Computed values

rhombohedral Ti₃ON in R3c, No. 161, neutral vacant N site (VN), N-rich conditions | r²SCAN | defect formation energy: 3.51 eV
monoclinic Na₃Mg₂SbS₆ in C2/m, No. 12 | r²SCAN | volume per atom: 20.0 A^3/atom
rhombohedral Y₂SiTe in R3̄m, No. 166 | r2SCAN+rVV10 | net magnetization: 0.00 μ_B/atom
ZnCoFe4O8 in R3m | r2SCAN+U | net magnetization: 0.93 μ_B/atom [measured: Co0.5Zn0.5Fe2O4 (alloy, Fd-3m): saturation moment per atom = 0.8286 μB (nanostructure, 4 K, VSM to 10 T)]
orthorhombic InGaN₂ in Pmc2₁, No. 26 | HSE06 (on a learned potential's structures, which DFT didn't relax again where its forces were small, with any size correction from that potential's own relaxations, and in HSE06's lattice) | HSE06-calculated migration energy Em of Cu_i along the easiest route: 0.644 eV
trigonal Ca₇Ti₈GeTe₈O₄₈ in P312, No. 149 | HSEsol | calculated energy gap: 3.11 eV
triclinic InRe₄C₁₄O₁₄I₃ in P1̄, No. 2 | r2SCAN+rVV10 | G-modulus: 3 GPa | Young's modulus E: 7 GPa
alpha-ThSi2-type LaSi2 in I41/amd, (103) surface | r²SCAN | workfunction: 4.03 eV
monoclinic Zr₃NiGe₃ in C2/m, No. 12, ion: O, by: interstitial, directions: 1 | r2SCAN (on a learned potential's structures, which DFT didn't relax again where its forces were small, with any size correction from that potential's own relaxations) | lowest energy barrier for long-range migration of interstitial O: 2.41 eV
trigonal CrBe₄Al in P3̄m1, No. 164 | r²SCAN | crystal density: 3.26 g/cm³ | E_compound − E_competing phases: 22 meV atom⁻¹ | crystal binding energy relative to isolated atoms: 3.84 eV atom⁻¹ | DOS at the Fermi level: 0.24 per eV per atom
hexagonal Ti₄AlC₃ in P6₃/mmc, No. 194 | LDA | G-modulus: 151 GPa | Young's modulus E: 360 GPa
InP, Fe atom occupying an In lattice site (FeIn) | r2SCAN, against HSE06's band edges | acceptor ionization energy: 0.94 eV | depth of the defect's deepest level from the nearer band edge: 0.41 eV
cubic BaScO₃ in Pm3̄m, No. 221 | r2SCAN+rVV10 | largest local moment: 0.34 μB | saturation magnetisation μ_0M_s: 0.16 T | magnitude of the spin polarization at the Fermi level: 100 % | energy advantage of parallel spin alignment over the best alternative arrangement: 24 meV per magnetic atom
LaAuSb2 in P4/nmm, (201) surface | r2SCAN+rVV10 | specific surface energy: 0.96 J m⁻²
orthorhombic La₇In₃ in Immm, No. 71 | r2SCAN+rVV10 | G-modulus: 21 GPa | Young's modulus E: 53 GPa
CaCu5-type ThFe₅, (303̄1) face | r²SCAN | workfunction: 3.62 eV